First-principles data

At the PET-OMat-S (machine-learned potential) level, a (11-20)-oriented surface of rhombohedral MgPbSSe in R3m, No. 160 (8.1 Å thick film) shows a surface energy γ of 0.29 J/m2. At the SCAN level, rhombohedral CsRbH2 in R-3m, No. 166 shows a calculated bandgap of 2.85 eV. According to GGA-PBE, a (100)-oriented surface of tetragonal Li2Sn5 in P4/mbm, No. 127 (5.1 Å thick film) has a surface energy γ of 0.46 J/m2. According to HSE06@PBE, a freestanding sheet of monoclinic SnPtS2Se2 in C2/m, No. 12 (3L) has a VBM depth below vacuum of 5.80 eV. Measurements on the (110) surface of GaAs (F-43m) find an electron affinity of 4.07 eV (single crystal, (110) face, photoelectric threshold minus gap). At the r²SCAN level, a (110)-oriented surface of ZB GaAs (12.2 Å thick film) shows an electron affinity of 3.94 eV. At the r2SCAN+D3(BJ) level, a freestanding sheet of sudovikovite (PtSe2) (1L) shows an average nearest-neighbor distance of 2.508 angstrom, a thickness between the outermost atoms of 2.651 angstrom and an a-axis lattice constant of 3.688 angstrom. At the GGA-PBE level, MnP-type PdSi in Pnma shows an average DOS within approximately ±0.2 eV of the Fermi level of 0.239 states/eV per atom. At the rVV10 level, a freestanding sheet of trigonal WSeTe in P-3m1, No. 164 (2L) shows an average nearest-neighbor distance of 2.645 angstrom, a thickness between the outermost atoms of 10.23 angstrom and a mean interlayer spacing ⟨d⟩ of 6.614 angstrom. Measurements on AlSb (F-43m) find a volume of 28.86 Å³/atom (diffraction). At the r²SCAN level, cubic AlSb shows a volume of 29.6 Å3/atom. According to HSE06@PBE, the (001) surface of α-cristobalite GeO2 in P41212 (5.4 Å film) has a VBM depth below vacuum of 9.45 eV. At the MACE-MPA-0+D3(BJ) (machine-learned potential) level, cubic Y4CaCdSe8 in F-43m, No. 216 shows a bulk modulus B0 of 47 GPa. At the r²SCAN level, a neutral Zr vacancy (site 2 of 2) in HfZr2Ti3N6 in P1 (36-atom cell) shows an average outward breathing displacement of the defect's nearest neighbours of 0.043 angstrom and a maximum atomic displacement in the host lattice of 0.133 angstrom. According to WC, a freestanding sheet of TaMoTeSe3 (remark: doubtful) has an average DOS within approximately ±0.4 eV of the Fermi level of 0.538 states/eV per atom. According to GGA-PBEsol, triclinic In2GaP3 in P1, No. 1 has an electron effective mass m* of 0.07 m_0. According to PET-OMat-S (machine-learned potential), a (110)-oriented surface of Heusler MnCo2Si in Fm-3m, No. 225 (3.9 Å thick film) has a surface energy γ of 2.17 J/m2. According to HSE, orthorhombic B3NP2 in Imm2, No. 44 has a calculated min. direct gap of 1.996 eV.